Calculated properties

| formula | space group | system | experiment | functional | result |
|---|---|---|---|---|---|
| WSe3 | P4/ncc | - | - | PBEsol | hole conductivity effective mass (directional harmonic mean) 0.669 m0 |
| CuIn5O8 | F-43m | +1.5% uniaxial strain along [001] | - | PBE | density of states within about 0.4 eV of the Fermi energy 0.231 states/eV per atom; ΔE vs. the undeformed cell 0.840 meV atom⁻¹; σ (uniaxial, tension positive) 1.416 GPa |
| rock-salt potassium iodide | - | under 6 GPa | KI (Fm-3m) at ambient pressure: density 3.13 g/cm³ (theoretical density); KI (fcc, Fm-3m) at ambient pressure: a = 7.066 Å (298 K) | r²SCAN | lattice parameter a 6.514 Å; crystal density 3.989 g/cm³; mean distance to the closest neighbouring atom 3.257 Å; shortest center-to-vertex distance in the K coordination polyhedron 3.257 Å; longest K–neighbour distance in the first coordination sphere 3.257 Å; relative volume change -22.60 % |
| cobalt(II) chloride | - | atomically thin sheet, biaxially strained in plane by +1.2% | - | PET-OMat-S (machine-learned potential) | ΔE vs. the undeformed cell 1.627 meV atom⁻¹; average in-plane stress σ2D (+ tensile, − compressive) 0.616 N/m |
| ordered Ge0.25Sn0.5Si0.25O2 | #12 | - | - | PBE | crystal density 6.043 g/cm³; mean distance to the closest neighbouring atom 1.879 Å; lattice parameter a 9.169 Å; length of lattice vector b 6.068 Å; cell parameter along the c axis 4.605 Å; β angle of the conventional unit cell 91.19 degrees |
| body-centered tetragonal zinc(II) oxide | - | +2% [001] uniaxial strain, lateral dimensions fixed | - | SevenNet-l3i5 (machine-learned potential) | lowest optical-branch frequency at the BZ center (negative for an imaginary mode) 54.58 1/cm |
| CrAu7 | #225 | - | - | PET-OMat-S (machine-learned potential) | lowest optical-branch frequency at the BZ center (negative for an imaginary mode) 49.17 1/cm |
| 33R-silicon carbide | #160 | +0.8% [0001] uniaxial strain | unstrained SiC (P3m1): volume 10.35 Å³/atom (diffraction) | PBEsol | cell volume per atom 10.4 A^3/atom |